{"compound": "MgTiO3", "space_group": "R-3c", "method": "SevenNet-0 (machine-learned potential)", "remark": "without LO-TO splitting", "top optical phonon [cm⁻¹]": 748, "observed": "MgTiO3 (R-3): highest zone-centre phonon = 714 cm⁻¹ (powder, 293 K, Raman spectroscopy)"}
{"compound": "Cu2NiCo", "space_group": "P4mm", "method": "DFT (PBEsol)", "remark": "doubtful: it includes the strain energy of another functional's geometry", "energy of formation [eV per atom]": 0.06}
{"compound": "PtCo3Fe4", "space_group": "Im-3m", "method": "DFT (PBEsol)", "volume [Å³ per atom]": 11.8}
{"compound": "Ga2NaKTe4", "space_group": "I422", "system": "uniaxially strained by -1% along [110]", "method": "DFT (PBEsol)", "lattice constant a [Å]": 8.254, "lattice constant c [Å]": 6.846, "density [g/cm³]": 5.069, "mean distance to the nearest neighbour [Å]": 2.844, "shortest distance from Ga to its first shell of neighbours [Å]": 2.649, "longest distance from Ga to its first shell of neighbours [Å]": 2.654}
{"compound": "Ni6FeV", "space_group": "Cmmm", "method": "DFT (PBEsol)", "net moment [μB per atom]": 0.59}
{"compound": "Ti5C2N3", "space_group": "C2/m", "system": "+0.5% isotropic strain within the (001) plane", "method": "DFT (PBEsol)", "density of states within about 0.2 eV of the Fermi level [states/eV per atom]": 0.341, "energy relative to the unstrained cell [meV/atom]": 0.733, "mean in-plane stress, positive in tension [GPa]": 3.208}
{"compound": "rock-salt ZrS", "space_group": "Fm-3m", "method": "DFT (PBEsol)", "remark": "without LO-TO splitting", "top optical phonon [cm⁻¹]": 263}
{"compound": "MnNiP", "space_group": "P-62m", "method": "DFT (PBEsol)", "density of states within about 0.2 eV of the Fermi level [states/eV per atom]": 0.614, "spin polarisation near the Fermi level [%]": -65.69, "largest spin moment on one atom [μB]": 2.255}
{"compound": "SnCuAu2", "space_group": "F-43m", "system": "under 1.5 GPa pressure", "method": "DFT-LDA", "calculated band gap [eV]": 0.00}
{"compound": "Ba4KSb3O", "space_group": "I4/mcm", "system": "uniaxially strained by +2% along [001]", "method": "DFT (PBE)", "remark": "doubtful", "shortest distance from O to its first shell of neighbours [Å]": 2.580, "longest distance from O to its first shell of neighbours [Å]": 2.580}
{"compound": "Fe2NiB3", "space_group": "Cmcm", "system": "-4.5% biaxial strain in the (001) plane", "method": "DFT (PBEsol)", "net moment [μB per atom]": 0.04}
{"compound": "Hf2CaSrO6", "space_group": "P4/mmm", "method": "SevenNet-0 (machine-learned potential)", "lowest optical phonon at the zone centre (negative if imaginary) [cm⁻¹]": -129.5}
{"compound": "InV2C", "space_group": "P63/mmc", "system": "uniaxially strained by +3% along [1-100]", "method": "DFT (PBE)", "volume [Å³ per atom]": 13.7}
{"compound": "SnHfO4", "space_group": "P-4m2", "method": "HSE06 hybrid DFT", "calculated band gap [eV]": 3.37}
{"compound": "GeBi2S4", "system": "isolated sheet", "method": "DFT (PBEsol)", "remark": "doubtful", "work function [eV]": 5.98}
{"compound": "TaRu3", "space_group": "Pm-3m", "method": "DFT-LDA", "volume [Å³ per atom]": 14.0}